HSE06 predicts that Ba3PbV2O8 (space group Amm2) (remark: doubtful: the cells may differ in a second way, such as a distortion that only some of them made, so their differences needn't come from the stated change) has a theoretical electronic band gap of 2.3 eV.
PBEsol gives ordered In0.2Ga0.4Al0.4P (space group No. 119) an elastic stiffness c13 of 61.29 GPa, an elastic stiffness c33 of 122.8 GPa, an elastic stiffness c44 of 57.29 GPa, a Poisson's ratio (Voigt–Reuss–Hill average) of 0.269 and an empirical-model Hv of 6.747 GPa.
r2SCAN gives a Pd-for-Li substitution in LiSb3O8 (space group No. 14) (1 of 4 replaced) a substitution energy of 5.1 eV.
r2SCAN+rVV10 gives a Cr-for-Sn substitution (site 1 of 2) in TiSn3S8 (space group No. 12) (1 of 6 replaced) (remark: doubtful: the moment doesn't fit the electron count, so bands are partly filled on this k-mesh) a total spin moment ms of the cell of 2.539 μB and a maximum site-projected spin moment of 2.802 μB.
LDA gives the (100) surface of SrGeOSe2 (space group P212121) (9.3 Å film) (remark: doubtful: it includes the strain energy of another functional's geometry) an E_surf of 0.6 J/m².
r2SCAN+rVV10 gives a neutral Fe vacancy defect (next to 4 Fe and 6 Ga) in ScFe5Ga7 (space group No. 8) (26-atom simulation cell) an electronic density of states near the Fermi level (within about 0.4 eV) of 0.437 states/eV per atom, a near-EF spin polarization of -21.81 %, a total spin moment ms of the cell of 20.77 μB and a maximum site-projected spin moment of 2.705 μB.
BEEF-vdW predicts that a (110)-oriented ordered Bi2S1.5Se1.5 surface (space group No. 26) (film thickness 7.8 Å) (remark: doubtful: it includes the strain energy of another functional's geometry) has an E_surf of 0.4 J/m².
DD-RSH-CAM gives a neutral Zn antisite on the Mg site (site 2 of 2) in Mg2Zn4S5Se (space group No. 8) (36-atom simulation cell) a theoretical maximum gap around the Fermi energy of 3.994 eV and a theoretical highest occupied to lowest unoccupied eigenvalue gap of 3.994 eV.
PBEsol gives a (100)-oriented thallium(I) hexafluoroantimonate surface (space group No. 12) (film thickness 7.6 Å) an E_vac − E_VBM of 8.9 eV.
PBEsol predicts that AgHg2InSe4 (space group No. 121) has a formation energy of -0.3 eV/atom.
LDA predicts that a (010)-oriented ordered Si0.5Ge0.5 surface (space group No. 58) (11.8 Å slab, dangling bonds saturated with H) has an electron affinity χ of 3.4 eV.
TASK predicts that a neutral F vacancy defect (2-fold site) in VInSbF6 (space group No. 143) (27-atom simulation cell) has a total spin moment ms of the cell of 8 μB and a maximum site-projected spin moment of 2.733 μB.
r2SCAN predicts that Pd5Te (space group No. 12) has a shortest interatomic distance d_min of 2.585 Å.
r2SCAN+SOC gives a Hf-for-Zr substitution in ZrNbSi2As2 (space group No. 99) (1 of 4 replaced) an electronic density of states near the Fermi level (within about 0.4 eV) of 0.263 states/eV per atom.
LDA predicts that a F-for-O substitution (next to 4 Sn) in a sheet of Sn3CuO4 (1 of 16 replaced) (remark: doubtful: it includes the strain energy of another functional's geometry) has a substitution energy of -1.0 eV.
WC gives Zr3Ge2 (space group No. 127) an electronic density of states near the Fermi level (within about 0.4 eV) of 0.709 states/eV per atom.
rev-vdW-DF2 predicts that a Li-for-Te substitution (6-fold site) in Te4O9 (space group No. 148) (1 of 8 replaced) (remark: doubtful: the moment doesn't fit the electron count, so bands are partly filled on this k-mesh) has a total spin moment ms of the cell of 0.788 μB and a maximum site-projected spin moment of 0.044 μB.
PBEsol gives ordered In0.2Ga0.8As0.8Sb0.2 (space group No. 8) a theoretical electronic band gap of 0.0 eV.
PET-OMat-S (machine-learned potential) gives Co2Zn2Ga (space group P4/mbm) (remark: without LO-TO splitting) a highest phonon wavenumber at q = 0 (without LO–TO splitting) of 318 cm^-1.
HSE06+D3(BJ) gives a freestanding sheet of Ta2Mo3S5Se5 (space group No. 8) (1L) an electronic density of states near the Fermi level (within about 0.2 eV) of 0.280 states/eV per atom.
r2SCAN gives a (101)-oriented Ba2Zn surface (space group No. 140) (film thickness 11.0 Å) an E_surf of 0.4 J/m².
HSE06 predicts that a thin film exposing the (0001) face of AuCu2Sn4 (slab thickness of about 9 Å, indexed in the ordered cell, Sn atoms nearest the surface replaced with Bi) has a workfunction of 4.3 eV.
vdW-DF predicts that a Hf-for-Sc substitution in CaScZn4 (space group No. 216) (1 of 4 replaced) (remark: doubtful: it includes the strain energy of another functional's geometry) has a substitution energy of 0.9 eV.
HSE06 gives a W-for-Hf substitution in HfMoN2 (space group No. 187) (W doping level: 25%) an electronic density of states near the Fermi level (within about 0.4 eV) of 0.293 states/eV per atom.
HSE03 predicts that Zr2InAl (space group Pmmm) has an electronic density of states near the Fermi level (within about 0.2 eV) of 0.527 states/eV per atom and a ⟨vF⟩ of 5.547 10⁵ m/s.
BEEF-vdW gives Y6Ga2Al (space group No. 189) (remark: doubtful: it includes the strain energy of another functional's geometry) a formation energy of -0.4 eV/atom.
HSE06 predicts that Se substituting for S in alpha-SnS (space group Pnma) (1 in 16) has a theoretical maximum gap around the Fermi energy of 1.367 eV and a theoretical highest occupied to lowest unoccupied eigenvalue gap of 1.367 eV. Experimentally, undoped SnS (orthorhombic (GeS-type, Pnma)) has a band gap of 1.09 eV (single crystal, 300 K, optical absorption).
HSE06 gives La3ZnIn2 (space group No. 123) an electronic density of states near the Fermi level (within about 0.2 eV) of 0.569 states/eV per atom.
r2SCAN predicts that a (11-20)-oriented SrYZn2Ga2 surface (space group No. 164) (film thickness 4.4 Å) has a ⟨dNN⟩ of 2.727 Å, a separation of the film's two opposite outermost atomic planes of 3.176 Å and a shortest interatomic distance d_min of 2.505 Å.
HISS+SOC predicts that a freestanding sheet of ZrSnS3Se (space group No. 31) (1L) has a theoretical electronic band gap of 1.2 eV.
MS1 gives a neutral O vacancy in Pd6BiO8 (space group Fm-3m) (30-atom cell, from the pure elements) (remark: doubtful: it includes the strain energy of another functional's geometry) a formation energy of 3.1 eV.
LDA gives Sr3Ta4O12 (space group No. 204) (remark: doubtful) an electronic density of states near the Fermi level (within about 0.4 eV) of 0.156 states/eV per atom.